BaLa9Ge2S8 in P4/nmm, no. 129, pair: Ba La by a learned potential, in random cells that it relaxed and DFT didn't => ordering energy by a learned potential, in cells that it relaxed and DFT didn't 14 meV per atom
cubic double perovskite Sr2AlNbO6 by r²SCAN => density 5.50 g/cm³, energy above competing phases -48 meV/atom, cohesive energy 6.36 eV/atom
BeCN2 in Pna21 by HSEsol => volume 6 Å³ per atom
α-V2O5 by r²SCAN+U+rVV10 => density 3.49 g/cm³, energy above competing phases 12 meV/atom; vs experiment: density = 3.36 g/cm³ (shcherbinaite, synthetic)
Sr2Bi2O5 in P-3 by HSE => calculated band gap 3.4 eV
SnTe in I4/m, no. 87 by r²SCAN+rVV10 => shear modulus 14 GPa, Young's modulus 34 GPa; vs experiment: SnTe (Fm-3m): shear modulus = 20.8 GPa (isotropic average of measured elastic constants), Young's modulus = 51.2 GPa (ultrasonic pulse echo)
Zr2N in I41/amd, no. 141 by GGA-PBEsol => formation energy -1.4 eV per atom
Nb4CoGa in Cmmm, no. 65 by r²SCAN => density 8.57 g/cm³, energy above competing phases 30 meV/atom, cohesive energy 5.75 eV/atom, states at Fermi level 0.75 per eV per atom
NaSbTe2 in Fd-3m, no. 227 by r²SCAN+rVV10 => static dielectric constant 92
AlF3 in P21/m, no. 11 by r²SCAN => formation energy -3.8 eV per atom; vs experiment: AlF3 (hexagonal, R-3c): formation enthalpy = -1504.1 kJ/mol, or -3.8972 eV/atom (298 K)
Mn2Al3Si2 in Cm, no. 8 by r²SCAN => magnetic moment 0.0 μB per atom
WCoP in Pnma, no. 62 by r²SCAN+rVV10 => magnetic moment 0.0 μB per atom
SiO2 in Ia-3d, no. 230 by r²SCAN => volume 14 Å³ per atom; vs experiment: SiO2 (P3221): volume = 12.56 Å³/atom (diffraction)
CsGdO2 in P63/mmc, no. 194 by r²SCANh => magnetic moment 0.0 μB per atom
Sr5CdP2F in I4/mcm, no. 140 by r²SCAN => formation energy -1.5 eV per atom
Ti2IrIn in P4/nmm by GGA-PBEsol => volume 17 Å³ per atom